DFT results

Ca5TeSe4 in Immm, at 1 GPa | PET-MAD-S 1.6 (machine-learned potential) | volume: 26.9 Å³ per atom
Mg2HgZnS4 in P3m1, at 2 GPa | HISS | theoretical smallest direct gap: 2.694 eV
TiNi2Si in Fm-3m | hybrid DFT (HSE06) | theoretical band gap: 0.00 eV
Sc3Hf2AlRh6 in Immm, -1.2% biaxial strain in the (010) plane | r²SCAN+SOC | volume: 16.2 Å³ per atom
Sc2CF2 in P-3m1 | hybrid DFT (HSE06) | mean electron mass: 0.65 electron masses
ZnGa2 in Fm-3m | hybrid DFT (HSE06) | theoretical band gap: 0.00 eV
LaYPt2 in Amm2, +1.6% biaxial strain in the (001) plane | DFT (r2SCAN) | lattice constant a: 4.596 Å | lattice constant b: 3.941 Å | lattice constant c: 10.62 Å | density: 10.67 g/cm³ | mean distance to the nearest neighbour: 2.927 Å | shortest distance from Y to its first shell of neighbours: 2.960 Å
Gd3ScO in Pm-3m, +1.2% biaxial strain in the (001) plane | MACE-MPA-0 (machine-learned potential) (remark: not the ground state) | volume: 24.1 Å³ per atom
Ti4GaSn in P-6m2, -1.5% biaxial strain in the (11-20) plane | DFT (r2SCAN) | density of states within about 0.2 eV of the Fermi level: 0.905 states/eV per atom | energy relative to the unstrained cell: 5.937 meV/atom | mean in-plane stress, positive in tension: -3.816 GPa
Zr2Se in P63/mmc, +0.5% biaxial strain in the (11-20) plane | GFN1-xTB (tight binding) (remark: doubtful: it relaxed to a cell whose proportions differ from the given one's by over 8%) | lowest optical phonon at the zone centre (negative if imaginary): 33.51 cm⁻¹
TaV3Ga4 in Cm | hybrid DFT (HSE06) (remark: doubtful: the cell and its end members may not have kept one structure) | energy of mixing from TaGa and VGa in the Cmcm structure: 37.22 meV/atom
SrRhGe3 in I4mm | PET-OMat-S (machine-learned potential) | elastic constant C44: 32.27 GPa | Poisson's ratio (Hill average): 0.342 | longitudinal speed of sound in a polycrystal: 4.170 km/s | transverse speed of sound in a polycrystal: 2.043 km/s | elastic Debye temperature: 249.0 K
beta-WB | HISS | theoretical band gap: 0.00 eV [expt.: band gap 0 eV (β, orthorhombic Bf CrB-type, metallic, no gap)]
CsNO3 in R3m | HSE12s | theoretical band gap: 5.78 eV
Cd6Zn2SSe7 in P3m1 | DFT (r2SCAN) | hole mass (harmonic mean over directions): 0.339 m_e
InGaZnO4 in R3m, +2% biaxial strain in the (0001) plane | optPBE-vdW | volume: 12.5 Å³ per atom
Sc6As3TeSe2 in C2/m | mBEEF | density of states within about 0.4 eV of the Fermi level: 0.442 states/eV per atom
NiAs-type MgTe | MACE-MPA-0 (machine-learned potential) | volume: 26.6 Å³ per atom [expt.: MgTe (P63mc): volume 32.42 Å³/atom (diffraction)]
K2SiGeH6 in Pm | PBEsol+D3 | volume: 14.9 Å³ per atom
WTa2Mo3 in Cmm2 | hybrid DFT (HSE06) | energy of formation: -0.04 eV per atom
La2MgZnN in P4/mmm, at 4.5 GPa | hybrid DFT (HSE06) | volume: 21.4 Å³ per atom
Y2CuSn in P4/mmm, on the lattice of Y2AgSn | DFT (r2SCAN) | resistivity times mean free path, ρλ (in the basal plane): 14.26 10⁻¹⁶ Ω m² | resistivity times mean free path, ρλ (along c): 16.89 10⁻¹⁶ Ω m²
Cs2Na2HgAs2 in R-3m | DFT (LDA) | elastic constant C11: 28.35 GPa | elastic constant C12: 11.88 GPa | elastic constant C13: 15.10 GPa | elastic constant C33: 38.12 GPa | elastic constant C44: 0.48 GPa
Y6Ge2Te3Se in C2 | DFT (r2SCAN) | energy of formation: -1.59 eV per atom
SrAl2TiO6 in R-3 | hybrid DFT (HSE06) (remark: doubtful: it includes the strain energy of another functional's geometry) | energy of formation: -3.15 eV per atom
CdMoN2 in P63mc | PET-OMat-S (machine-learned potential) (remark: without LO-TO splitting) | top optical phonon: 673 cm⁻¹
LaScO3 in R3c | DFT (r2SCAN) | density: 5.772 g/cm³ | mean distance to the nearest neighbour: 2.138 Å | lattice constant a: 5.761 Å | lattice constant c: 13.92 Å | mean distance from the La site to its 6 nearest neighbours: 2.553 Å [expt.: LaScO3 (perovskite, Pnma): density 5.786 g/cm³ (from unit-cell volume)]
AlGa3N2P2 in P3m1, on the lattice of AlGa3N2As2 | DFT (r2SCAN) (remark: doubtful: differences from other cells or methods may come from unequal k-meshes, smearings or other settings; without LO-TO splitting) | top optical phonon: 609 cm⁻¹
Cd3SeTe2 in Pmm2 | PET-MAD-S 1.6 (machine-learned potential) | energy of formation: -0.63 eV per atom
BaPbTe2 in R-3m | rSCAN (remark: doubtful: it includes the strain energy of another functional's geometry) | energy of formation: -1.26 eV per atom
full-Heusler FeCo2Ga, +2.4% biaxial strain in the (001) plane | optB86b-vdW | density of states within about 0.2 eV of the Fermi level: 0.312 states/eV per atom | mean Fermi velocity: 5.396 10⁵ m/s | spin polarisation near the Fermi level: 41.82 % | largest spin moment on one atom: 2.741 μB | energy relative to the unstrained cell: 8.999 meV/atom | mean in-plane stress, positive in tension: 5.257 GPa
CaY3 in P4/mmm | DFT-PBEsol | resistivity times mean free path, ρλ (in the basal plane): 17.40 10⁻¹⁶ Ω m² | resistivity times mean free path, ρλ (along c): 19.36 10⁻¹⁶ Ω m² | energy relative to the P-6m2 structure: 18.52 meV/atom